Simulation summary

Formula  Space group  Case  Method  Remark  Result  measured
NbSe2  P63/mmc, no. 194  ultrathin sheet, 2 layers thick  PBE+D3(BJ)  -  workfunction 5.6 eV  NbSe2 (P63/mmc): work function = 5.9 eV
Ga3AlN4  Cmmm  C substituting for N (next to 1 Al and 5 Ga), 12.5% C  DFT-LDA  doubtful: the moment doesn't fit the electron count, so bands are partly filled on this k-mesh  calculated energy of the lowest unoccupied state relative to the highest occupied state 0.000 eV  -
Sn3HfTe2S6  -  ultrathin sheet  DFT (PBEsol)  doubtful  workfunction 5.3 eV  -
Ca4Bi2O  I4/mmm  -  MACE-MPA-0+D3(BJ) (machine-learned potential)  -  E_form -1.6 eV per atom  -
Mg2SO(110) surface  P4/mmm, no. 123  d_slab = 9.7 Å  DFT (PBE)  -  surface energy 0.0 J/m^2  -
MoVS4  P-6m2  Fe substituting for V, 1 in 4  SevenNet-0 (machine-learned potential)  doubtful: it includes the strain energy of another functional's geometry  substitutional energy 1.9 eV  -
AuAgS(100) surface  Cmcm, no. 63  d_slab = 6.7 Å  DFT (PBEsol)  -  CBM depth below vacuum 4.4 eV  -
Sb2S3  C2/m  -  PBE+D3(BJ)  -  calculated widest band gap in the vicinity of the Fermi level 0.854 eV; calculated energy of the lowest unoccupied state relative to the highest occupied state 0.854 eV  Sb2S3 (stibnite, Pnma): band gap = 1.72 eV
ordered Ta1.5Nb0.5O5  Pm, no. 6  nitrogen atom occupying an oxygen lattice site (site 8 of 10), 10% N doping  DFT (PBE)  doubtful: the moment doesn't fit the electron count, so bands are partly filled on this k-mesh  M_tot per cell 0.667 μ_B; highest spin magnetic moment among all atomic sites 0.350 μ_B  -
SnZnCTe  R3m, no. 160  -  DFT (PBEsol)  -  N(E) within ~0.4 eV of E_F 0.133 states/eV per atom  -
WIn5AlO12  P1, no. 1  -  PBE0  doubtful: it includes the strain energy of another functional's geometry  mixing enthalpy with respect to R-3 Al6WO12 and R-3 In6WO12 15.44 meV/atom  -
Al2PtCo(110) surface  P4/mmm, no. 123  d_slab = 8.5 Å  DFT (PBE)  -  average nearest-neighbor distance 2.492 Å; film thickness measured between the outermost atomic centers 6.498 Å; shortest interatomic contact 2.385 Å  -
Al2GaN3  Cmc21, no. 36  neutral gallium-on-aluminum antisite (site 2 of 2), 48-atom supercell, referenced to the pure elements  DFT (r2SCAN)  -  defect formation energy 2.0 eV  -
In2MoO6  P-31m  -  DFT (PBEsol)  -  lattice constant a 5.254 Å; c-axis length 4.420 Å  -
WC-type NbN  P-6m2  (11-20) surface, 7.3 Å film  DFT (PBEsol)  -  surface energy 3.2 J/m^2  -
Pt3Li2SN8  R-3m, no. 166  -  PET-MAD-S 1.6 (machine-learned potential)  -  B_0 154 GPa  -
TiNbC  P3m1  (11-20) surface, 4.6 Å film  DFT (PBEsol)  -  average nearest-neighbor distance 2.037 Å; film thickness measured between the outermost atomic centers 2.954 Å; shortest interatomic contact 2.006 Å  -
ordered In0.5Ga1.5O3  R3, no. 146  silicon atom occupying a gallium lattice site (site 3 of 3), substituted fraction x = 1/12  DFT (PBEsol)  -  substitutional energy -0.5 eV  -
ordered Ba0.5Sr0.5F2  R-3m, no. 166  -  PET-MAD-S 1.6 (machine-learned potential)  -  lowest zone-center optical phonon frequency (negative if imaginary) 81.29 cm^-1  -
SnCu3(0001) surface  P63/mmc, no. 194  d_slab = 8.5 Å  MACE-MPA-0 (machine-learned potential)  -  surface energy 0.8 J/m^2  -
AuAgMg2  P4/mmm, no. 123  -  DFT-LDA  doubtful: the cell and its end members may not have kept one structure  mixing enthalpy with respect to Pm-3m MgAu and Pm-3m MgAg -6.959 meV/atom  -
Ruddlesden-Popper SnBa2O4(001) surface  -  d_slab = 6.6 Å  HSE06@PBE  -  IP 4.9 eV  -
Si3H  P-3m1, no. 164  ultrathin sheet, 1L nanosheet  DFT (PBEsol)  doubtful: it includes the strain energy of another functional's geometry  E_form 0.0 eV per atom  -
Ba2ZrTiO6  P4mm  neutral O vacancy (next to 1 Ti), 30-atom cell, from the pure elements  WC  doubtful: it includes the strain energy of another functional's geometry  defect formation energy 5.8 eV  -